Within r2SCAN+rVV10, HfZrReCu (F4̄3m, no. 216) is found to have a net magnetic moment μ of 0.00 μ_B/atom.

Within band alignment in G0W0 (on r2SCAN's bands), the (010) surface of PbHfF8 (Cmmm) is found to have a G0W0 ionization potential of 12.80 eV and an electron affinity χ of the lowest-energy surface from G_0W_0 of 6.67 eV.

Within r2SCAN+rVV10, SbIO₆ (R3̄, no. 148) is found to have an atomic volume of 11.4 Å³/atom.

Within r2SCAN+rVV10, LiBiMgCl₆ (R3, no. 146) is found to have a density ρ of 3.45 g/cc, an energy relative to competing phases of 13 meV atom⁻¹ and a cohesive energy of 3.29 eV/atom.

Within DFT (r2SCAN), TiV₂Ru₅Ge₂ (P4/nmm, no. 129) is found to have a largest atomic magnetic moment of 1.14 μB, a J_s of 0.00 T, a spin polarization ratio at the Fermi energy (absolute value) of 0.0 % and a magnetic energy difference ΔE = E_other − E_FM (lowest-energy other order) of -33 meV per magnetic atom.

Within VASP (PBE, initial state), the H₃CO–Si(NH)–O–Si–CH₃ surface dimer is found to have a ΔE_B(N 1s) of -0.37 eV and a ΔBE(Si 2p, right atom) of 0.53 eV.

Within r2SCAN+D4, TiNF (titanium nitride fluoride) (R3̄m, no. 166) is found to have an atomic volume of 10.4 Å³/atom.

H2N–Si(O)–O–Si–OH dimers at −1% strain was studied in Quantum ESPRESSO (PBE, equivalent core), where its ΔE_B(N 1s) equals 0.61 eV and its left-atom Si 2p core level shift equals 2.15 eV.

CsPt₄Al₄ (I4/m, no. 87) was studied in DFT (r2SCAN), where its formation energy equals -0.78 eV/atom.

Within DFT-PBE, LaAuBi (P6₃/mmc, no. 194) is found to have a density ρ of 10.64 g/cc, an energy relative to competing phases of 147 meV atom⁻¹, a cohesive energy of 3.98 eV/atom and an electronic density of states at the Fermi level N(E_F) of 0.88 per eV per atom.

Within DFT (r2SCAN), LaMo₂Si₂C (P4/mmm, no. 123) is found to have a net magnetic moment μ of 0.00 μ_B/atom.

A neutral selenium-site vacancy in YGaSe₂ (R3̄m, no. 166) (in the selenium-rich limit) was studied in r2SCAN+rVV10, where its E_form equals 3.90 eV.

Within r2SCAN+rVV10, AgH (silver hydride) (F4̄3m, no. 216) is found to have a density ρ of 8.10 g/cc and a cohesive energy of 2.55 eV/atom.

Cu₂Al₂SeS₃ (C2, no. 5) was studied in DFT (r2SCAN), where its r2SCAN-calculated ε_inf equals 6.21.

Within r2SCAN+rVV10, In₃SnI₅ (P3̄m1, no. 164) is found to have a formation energy of -0.43 eV/atom.

Within hybrid DFT (HSE06), Ga₂SnO₄Cl₂ (C2/m, no. 12) is found to have a calculated band gap of 2.28 eV.

the HO–Si–CH₂–Si(O)–OH surface dimer under −1% strain was studied in VASP (PBE, half hole), where its ΔE_B(O 1s) equals -0.49 eV, its left-atom Si 2p core level shift equals 1.06 eV and its ΔBE(Si 2p, right atom) equals 1.63 eV.

Within DFT (r2SCAN), CsLiH₂ (Pmna, no. 53) is found to have a net magnetic moment μ of 0.00 μ_B/atom.

Within VASP (PBEsol with hybrid band edges), a sample of GaSb with 10^18.6 Zn and 10^17.55 Te dopant atoms per cubic centimeter that was grown at 400 °C (anion share 1, hydrogen pressure 10^−1 bar) before annealing at 400 °C (remark: in holes, at the solubility limit) is found to have a log₁₀ of the upper limit on doping in cm⁻³ of 20.21.

Within r2SCAN+rVV10, Cs2Pd6Tl3Pb7 (Pm) is found to have a density ρ of 10.31 g/cc, an energy relative to competing phases of 49 meV atom⁻¹, a cohesive energy of 3.40 eV/atom and an electronic density of states at the Fermi level N(E_F) of 0.55 per eV per atom.

Experiment gives Li2BaSiSe4 (I-42m) a band gap of 2.47 eV (tetragonal). Li₂BaSiSe₄ (I4̄2m, no. 121) was studied in hybrid DFT (HSE06), where its calculated E_g (direct) equals 2.84 eV.

Within DFT (r2SCAN), K₃VO₄ (potassium orthovanadate) (Pnma, no. 62) (spin-unpolarized) is found to have a density ρ of 2.78 g/cc and a cohesive energy of 4.69 eV/atom.

Within r2SCAN+rVV10, MgHfN₂ (R3̄m, no. 166) is found to have a net magnetic moment μ of 0.00 μ_B/atom.

MoS2: monolayer MoS2 with 1 Mo, 1 O and 2 H added, structure 852c57 was studied in our DFT code (PBEsol), where its energy relative to the initial configuration equals -2.75 eV.

Within DFT (r2SCAN), Rb2NiF4 (I4/mmm) is found to have a largest atomic magnetic moment of 1.69 μB, a J_s of 0.00 T and a magnetic energy difference ΔE = E_other − E_FM (lowest-energy other order) of -70 meV per magnetic atom.

In experiments on Li2UO4 (Pnma), the volume is 11.73 Å³/atom (diffraction). Li2UO4 (Cmce) was studied in DFT (r2SCAN), where its atomic volume equals 11.9 Å³/atom.

The (111) facet of InCl (indium(I) chloride) (Cmcm, no. 63) was studied in r2SCAN+rVV10, where its γ_surf equals 0.21 J/m².

the ZrTeO₄(100) surface (P2₁/c, no. 14) was studied in r2SCAN+rVV10, where its ionization potential equals 6.21 eV.

B-type CoSi₂/Si (1/3 B in plane 1, doping 3 × 10²⁰ cm⁻³) was studied in our DFT code (PBE), where its interface separation work (W_sep) equals 2.65 J/m², its E_F depth into the slab bands equals 0.0018 eV and its log₁₀ ρ_c (p-type) equals -9.16 Ω cm².

Ba₂PdBi (Fm3̄m, no. 225) was studied in r2SCAN+rVV10, where its net magnetic moment μ equals 0.00 μ_B/atom.

Within DFT (r2SCAN), Sc2Ni3Sn2 (R3m) is found to have a net magnetic moment μ of 0.00 μ_B/atom.

Within r2SCAN+U, Bi₂MnO₆ (P4₂/mnm, no. 136) is found to have a net magnetic moment μ of 0.00 μ_B/atom.